Simulation summary

monoclinic NbW3S7Se [Cm, monoclinic] was studied in GFN1-xTB (tight binding), where its calculated E_gap equals 0.00 eV.
Within GGA-PBE, tetragonal MnFePtNi [P4mm, tetragonal] (remark: not the ground state) is found to have a density of states within about 0.2 eV of the Fermi energy of 1.228 states/eV per atom, an avg. Fermi velocity vF of 2.266 10⁵ m/s, an electron spin polarization in an energy window around EF of -73.86 % and a maximum local spin moment of 3.582 μB.
dhcp aluminum was studied in PET-OMAD-S (machine-learned potential) (remark: without LO-TO splitting), where its ω_max(Γ) equals 315 cm^-1.
trigonal CrWSb2 [P-3m1, trigonal] was studied in GGA-PBE, where its formation energy per atom equals 0.44 eV per atom.
SrPbAsBr [Pmm2] was studied in PET-MAD-S 1.6+D3(BJ) (machine-learned potential) (remark: without LO-TO splitting), where its ω_max(Γ) equals 183 cm^-1.
Within GW (G0W0@PBE), tetragonal ZrOS [P4/nmm] (+3% uniaxial strain along [110]) is found to have a calculated Eg^dir of 1.613 eV.
Within rSCAN, monoclinic Cu5In4Sn [Cm, monoclinic] is found to have a density of states within about 0.2 eV of the Fermi energy of 0.276 states/eV per atom.
HfTiN2 [P-6m2] (+2% uniaxial strain along [1-100]) was studied in CHGNet 0.3.0 (machine-learned potential), where its volume per atom equals 10.8 Å³/atom.
Within EAM (force field), cubic PtAu [Pm-3m, cubic] is found to have an arithmetic mean of the Voigt and Reuss shear moduli of 32.57 GPa, a Hill-averaged Young's modulus of 93.22 GPa, an energy relative to the CuPt-type phase of -28.92 meV/atom and a VRH Poisson's ratio of 0.431.
Within PBE+D3(BJ), 1T-TiSe2 [P-3m1] (at 4.5 GPa) (remark: without LO-TO splitting) is found to have an ω_max(Γ) of 339 cm^-1.
palmierite-type Sr3P2O8 (+0.8% isotropic strain within the (0001) plane) was studied in MACE-MPA-0 (machine-learned potential), where its volume per atom equals 13.4 Å³/atom. When unstrained Sr3P2O8 (R-3m) is measured, the volume is 12.69 Å³/atom (diffraction).
SnTe [R3m] was studied in GGA-PBEsol, where its ρ equals 6.621 g/cm^3, its a-axis length equals 4.438 Å, its unit-cell edge length c equals 10.87 Å and its average nearest-neighbor distance at the 6-coordinate Sn site equals 3.138 Å. As measured, SnTe (Fm-3m) has a density of 6.45 g/cm³ (298 K).
orthorhombic LaCoSi2O7 [Cmme, orthorhombic] was studied in PBE+U, where its volume per atom equals 11.6 Å³/atom.
monoclinic InAl3O6 [Cm, monoclinic] (+0.8% isotropic strain within the (001) plane) was studied in GGA-PBEsol, where its first-shell In bond distance (max.) equals 2.066 Å and its perpendicular strain ε⊥ along the (001) normal equals -0.721 %.
ZnSnO2 [P4mm] (on the lattice of CdSnO2) was studied in PBE+D3(BJ), where its calculated Eg^dir equals 1.828 eV.
monoclinic CuIn5Te8 [C2, monoclinic] was studied in GGA-PBEsol, where its ρ equals 5.911 g/cm^3, its average nearest-neighbor distance equals 2.715 Å, its a-axis length equals 8.697 Å, its unit-cell parameter b equals 12.31 Å, its unit-cell edge length c equals 8.702 Å and its β (conventional cell) equals 90.17 °.
MgZn2O3 [P3m1] (-3% biaxial strain in the (0001) plane) was studied in CHGNet 0.3.0 (machine-learned potential), where its volume per atom equals 12.0 Å³/atom.
Within GGA-PBE, monoclinic Co2Ni2GeSi3 [Pm, monoclinic] (+3% isotropic strain within the (001) plane) is found to have an a-axis length of 5.414 Å, a unit-cell parameter b of 3.309 Å, a unit-cell edge length c of 5.688 Å, a ρ of 6.391 g/cm^3, an average nearest-neighbor distance of 2.308 Å and a shortest center-to-vertex distance in the Ni coordination polyhedron of 2.277 Å.
Ba2FeSnO6 [P4/mmm] (-2.25% uniaxial strain along [001]) was studied in GGA-PBE, where its maximum local spin moment equals 3.102 μB.
Within LAK, RuPdNi2Ge4 [Pm] is found to have a density of states within about 0.2 eV of the Fermi energy of 0.310 states/eV per atom.
cubic rubidium antimonide [Fm-3m, cubic] (at 2 GPa) was studied in PET-OMat-S+D3(BJ) (machine-learned potential) (remark: without LO-TO splitting), where its ω_max(Γ) equals 102 cm^-1.
Within SevenNet-l3i5 (machine-learned potential), hexagonal FePtSb [P-62m, hexagonal] (remark: without LO-TO splitting) is found to have an ω_max(Γ) of 224 cm^-1.
tetragonal Ba2S3 [I41md, tetragonal] (+3% [001] uniaxial strain) was studied in GGA-PBEsol, where its frequency of the lowest Γ-point optical mode (negative values denote imaginary frequencies) equals 32.12 cm^-1, its orientationally averaged electronic relative permittivity εr,∞ equals 5.629 and its polarization-averaged long-wavelength refractive index equals 2.373.
tetragonal Ba2SnTiO6 [P4/mmm, tetragonal] (+3% shear, axes [100] and [001]) was studied in GGA-PBE, where its reciprocal of the direction-averaged inverse hole effective mass equals 1.117 mₑ, its strain energy equals 4.042 meV/atom and its τ equals 3.107 GPa.